DFT results

## zinc-blende InP in No. 216
PBEsol results
Voigt-Reuss-Hill Poisson ratio ν_VRH: 0.293
Vickers hardness HV from an empirical formula: 4.836 GPa
vL (polycrystal): 4.792 km s⁻¹
transverse acoustic velocity vT in polycrystalline form: 2.594 km s⁻¹
θD from elastic constants: 293.1 K
measured: Poisson's ratio 0.369 (zincblende, single crystal, 300 K, stress and transverse strain within {111} plane, from measured elastic constants, ultrasonic wave velocities), Knoop hardness 535 kgf/mm² (sphalerite, H15 load), longitudinal speed of sound 5.13 km/s, transverse speed of sound 3.103 km/s (zincblende, 300 K, one of two shear modes), Debye temperature 321 K (zincblende, 300 K)

## In₂ScN₃ in No. 164
PBE results
CBM effective mass: 0.14 m_0

## sudburyite (PdSb) in No. 194
PET-OMAD-S (machine-learned potential) results
volume: 20 A^3/atom
measured: volume 20.10 Å³/atom (diffraction)

## zinc-blende BeS in F-43m
revPBE results
volume: 15 A^3/atom

## TiNbH₄ in No. 123
PBE results
volume: 8 A^3/atom

## Ga2PAs in R-3m, on the lattice of Al2PAs
LDA results
DOS within ~0.2 eV of EF: 0.446 states/eV per atom
mean Fermi velocity ⟨vF⟩: 8.539 10⁵ m/s

## rock-salt HfC in No. 225
PBE results
volume: 13 A^3/atom

## zinc-blende BeSe in F-43m, at 12 GPa
LDA results
volume: 15 A^3/atom

## γ-TiAl in No. 123, at 8 GPa
PBEsol results
DOS within ~0.2 eV of EF: 0.872 states/eV per atom
mean Fermi velocity ⟨vF⟩: 3.800 10⁵ m/s
orientationally averaged unscreened plasma frequency: 5.149 eV
free-carrier plasma energy in the ab plane: 5.318 eV
intraband plasma frequency ωp (E ∥ c): 4.793 eV
ρ × λ (directional average): 8.197 10⁻¹⁶ Ω m²

## TiCuAl₄ in No. 139
r2SCAN results
volume: 18 A^3/atom

## ScAlN2 in R-3m
LDA results
modulus of rigidity (Hill average): 171.6 GPa
Young's modulus E in the Hill approximation: 417.9 GPa
C11: 502.1 GPa
C12: 134.1 GPa
C13: 102.8 GPa

## InBN2 in P-4m2, -0.5% biaxial strain in the (110) plane
HSE06@PBE results
calculated bandgap energy: 2.0 eV

## ordered Mg₀.₅Zn₀.₅Se in No. 156
r2SCAN results
volume: 24 A^3/atom

## VB in No. 63, on the lattice of NiB
PBEsol results
DOS within ~0.2 eV of EF: 0.245 states/eV per atom
mean Fermi velocity ⟨vF⟩: 3.929 10⁵ m/s
orientationally averaged unscreened plasma frequency: 4.049 eV
ρ × λ (directional average): 14.16 10⁻¹⁶ Ω m²

## CsCl-type ZrRu, at 6 GPa
PBEsol results
electrical resistivity at 300 K: 6 uOhm cm

## perovskite KMgF3 in Pm-3m, +2.4% biaxial strain in the (001) plane
GW (G₀W₀@PBE) results
calculated bandgap energy: 11.1 eV

## InGaO₃ II, at 9 GPa
GLLB-SC results
calculated bandgap energy: 4.0 eV
measured: InGaO3 (β-Ga2O3 type, C2/m) at ambient pressure: band gap 3.3 eV (approximate)

## CaMg2Sb2 in P-3m1
PBEsol results
volume: 28 A^3/atom
measured: volume 28.51 Å³/atom (diffraction)

## ordered Mg₀.₅Zn₀.₅Ag in No. 225
PBEsol results
a: 6.376 Å
density ρ: 7.828 g cm⁻³
average distance from each atom to its closest neighbor: 2.761 Å
measured: a = 6.452 Å (diffraction)

## antifluorite Li₂Se, +2% uniaxial strain along [111]
HSE06@PBE results
calculated bandgap energy: 3.8 eV

## InB3N4 in P-43m
PET-OMat-S (machine-learned potential) results
formation energy per atom: -0.2 eV per atom

## ordered W₀.₂₅Mo₀.₇₅ in No. 123
PBE results
mean Fermi velocity ⟨vF⟩: 4.717 10⁵ m/s

## NbC in No. 225, on the lattice of VC
LDA results
remark: without LO-TO splitting
top zone-centre optical mode: 808 1/cm

## hcp Zn in P63/mmc, +2.4% biaxial strain in the (0001) plane
PBE results
orientationally averaged unscreened plasma frequency: 8.997 eV
free-carrier plasma energy in the ab plane: 7.637 eV
intraband plasma frequency ωp (E ∥ c): 11.23 eV
ρ × λ (directional average): 9.142 10⁻¹⁶ Ω m²
basal-plane ρλ: 11.40 10⁻¹⁶ Ω m²
ρ0λ along c: 6.549 10⁻¹⁶ Ω m²
measured: unstrained Zn (P63/mmc): plasma energy 10 eV